Calculated properties

crystal	symmetry	case	measured	method	remark	result
LaNi2P2	I4/mmm	-	-	PBEsol+SOC	-	mean density of states in a window of roughly ±0.2 eV centred on E_F 0.415 states/eV per atom
ZrWNb2	Fm-3m	-	-	r2SCAN	-	mean density of states in a window of roughly ±0.2 eV centred on E_F 1.333 states/eV per atom; average Fermi velocity 4.993 10⁵ m/s; unscreened plasma energy averaged over polarisation directions 7.755 eV; direction-averaged resistivity scaling figure of merit (ρ_0λ) 4.734 10⁻¹⁶ Ω m²
wolframite-type magnesium molybdate	P2/c	under 6 GPa	-	PBEsol	without LO-TO splitting	ω_max(Γ) 910 cm⁻¹
Pt3Ga	Pm-3m	at the lattice parameters of Pt3Pb	-	r2SCAN	-	mean density of states in a window of roughly ±0.2 eV centred on E_F 0.807 states/eV per atom; average Fermi velocity 3.202 10⁵ m/s
La2Ni2Zn	Immm	-	-	BLYP	-	mean density of states in a window of roughly ±0.2 eV centred on E_F 0.848 states/eV per atom
Ga2B4As3Sb3	P3m1	under biaxial strain of +1% in the (0001) plane	-	HSE06	-	calculated band-gap energy 0.80 eV
Bi2AsS2	C2/m	-	-	SevenNet-l3i5 (machine-learned potential)	-	mean atomic volume 27.4 Å³/atom
Na2YBiTe4	P2/m	under biaxial strain of -2% in the (100) plane	-	WC	-	mean atomic volume 31.0 Å³/atom
platinum diantimonide	Pnnm	-	PtSb2 (Pa-3): formation enthalpy -161 kJ/mol (at 298 K, by direct synthesis calorimetry)	PET-OMAD-S (machine-learned potential)	-	enthalpy of formation -0.46 eV atom⁻¹
CaCuO2	P4/mmm	+1.5% axial strain along [110] at fixed cross-section	unstrained CaCuO2 (P4/mmm): band gap 1.5 eV	PBEsol+DMFT	-	calculated band-gap energy 0.00 eV
Cd2HgZnS4	Pmm2	-	-	Stillinger-Weber (force field)	-	Debye temperature from elastic constants 276.2 K
Zr3TaC2N2	R-3m	under biaxial strain of +1.5% in the (0001) plane	-	PBEsol	without LO-TO splitting	ω_max(Γ) 646 cm⁻¹
CaSn2Se3	Immm	under +1.5% shear between [001] and [010]	-	r²SCAN+D3(BJ)	doubtful: the cell may not be fully relaxed	average ε_∞ 15.81
Nb2V4N3	C2	-	-	r2SCAN	-	avg. distance from Nb to its 3 NNs 2.107 angstrom; avg. distance from V to its 3 NNs 2.022 angstrom
silver selenogallate	R-3m	-	AgGaSe2 (I-42d): volume 24.26 Å³/atom (diffraction)	r²SCAN+D3(BJ)	-	mean atomic volume 19.9 Å³/atom
VReSb4	Cm	-	-	PBEsol	-	mean density of states in a window of roughly ±0.2 eV centred on E_F 0.600 states/eV per atom; Hill-averaged shear modulus G_H 57.91 GPa; polycrystalline Young's modulus (Hill) 148.2 GPa; Hill-averaged Poisson ratio 0.280; longitudinal acoustic velocity (polycrystalline average) 4.388 km/s; v_t (polycrystal) 2.426 km/s